Computed values

When MgPb2Se3 (space group P-3m1) (-2.4% biaxial strain parallel to (0001)) is calculated with LDA, the volume is 24.2 Å³ per atom.
When NaCl-type CsBr is calculated with GGA-PBEsol, the volume is 46.7 Å³ per atom.
When Ga4PAs2Bi (space group Amm2) is calculated with LDA, the volume is 23.5 Å³ per atom.
When B4P3Sb (space group Amm2) (+0.75% uniaxial deformation along [100]) is calculated with r²SCAN, the volume is 13.3 Å³ per atom.
We ran r²SCAN on VSn (space group P2_13) and found that its volume is 17.7 Å³ per atom.
When AlSe (space group R3m) is calculated with r2SCAN+rVV10, the volume is 25.0 Å³ per atom.
We ran r²SCAN on B3N2P (space group I-4m2) (pressurized to 10 GPa) and found that its volume is 7.4 Å³ per atom.
We ran r²SCAN on Li2ThBr2I4 (space group C2/m) and found that its volume is 42.1 Å³ per atom.
We ran SevenNet-l3i5 (machine-learned potential) on In5NP3As (space group Imm2) (-2% uniaxial deformation along [100]) and found that its volume is 24.2 Å³ per atom.
We ran LDA on AlSeH (space group P1) (remark: doubtful: the cell isn't fully relaxed) and found that its volume is 19.9 Å³ per atom.
When AsNO (space group P-4) is calculated with r²SCAN, the volume is 15.0 Å³ per atom.
When Nb6Mo2WPt3 (space group Immm) is calculated with r²SCAN, the volume is 16.8 Å³ per atom.
We ran N12 on InAl5PAs5 (space group Pmm2) (pressurized to 4 GPa) and found that its volume is 21.6 Å³ per atom.
When AuAg4 (space group I4/m) (pressurized to 10 GPa) is calculated with GGA-PBEsol, the volume is 15.7 Å³ per atom.
We ran HSE on Sn2GeSe2S (space group Cm) and found that its volume is 26.0 Å³ per atom.
When MgPt4PdSb (space group P4/mmm) is calculated with PET-OMat-S (machine-learned potential), the volume is 17.3 Å³ per atom.
We ran r²SCAN on ZrCoAs (space group F-43m) and found that its volume is 16.3 Å³ per atom.
We ran TPSS on SrIr2As2 (space group I4/mmm) and found that its volume is 20.2 Å³ per atom.
We ran GGA-PBEsol on ZrSc2Pt3Pd3In3 (space group Imm2) (+2% biaxial strain parallel to (100)) and found that its volume is 17.6 Å³ per atom.
We ran GGA-PBEsol on Rb2KAu3Bi2 (space group R-3m) (pressurized to 2 GPa) and found that its volume is 29.6 Å³ per atom.
When KSrRhF6 (space group P312) (+1.5% biaxial strain parallel to (11-20)) is calculated with r2SCAN+D3(BJ)-ATM, the volume is 16.6 Å³ per atom.
When CoNi3Ga4Ge4 (space group I-42m) is calculated with HSE, the volume is 14.3 Å³ per atom.
When SrPd2GeP (space group I4mm) is calculated with MACE-MPA-0 (machine-learned potential), the volume is 19.1 Å³ per atom.
We ran r²SCAN on Zn6S5Te (space group Cm) (+1% uniaxial deformation along [010]) and found that its volume is 21.0 Å³ per atom.
We ran r²SCAN on In2AlGaN3Sb (space group Cm) and found that its volume is 18.3 Å³ per atom.
We ran OFR2 on BaSr4 (space group R-3m) and found that its volume is 55.0 Å³ per atom.
When TlBiSTe (space group R3m) is calculated with GGA-PBEsol, the volume is 29.8 Å³ per atom.
When c-BP (-0.8% uniaxial deformation along [001]) is calculated with optB88-vdW, the volume is 12.0 Å³ per atom. Experiment gives unstrained BP (F-43m) a volume of 11.77 Å³/atom (diffraction).
We ran HSE on CaTiO3 (space group Imma) and found that its volume is 11.1 Å³ per atom. As measured, CaTiO3 (Pnma) has a volume of 11.18 Å³/atom (298 K, diffraction).
We ran r2SCAN+SOC on NbRh3 (space group Pm-3m) (-3% biaxial strain in the (111) plane) and found that its volume is 13.8 Å³ per atom. In the lab, unstrained NbRh3 (Pm-3m) shows a volume of 14.34 Å³/atom (diffraction).
We ran GGA-PBEsol on Ge3C4 (space group R3m) and found that its volume is 11.5 Å³ per atom.
We ran MACE-MPA-0 (machine-learned potential) on TiC (space group I4/mmm) and found that its volume is 10.2 Å³ per atom. As measured, TiC (Fm-3m) has a volume of 10.13 Å³/atom (diffraction).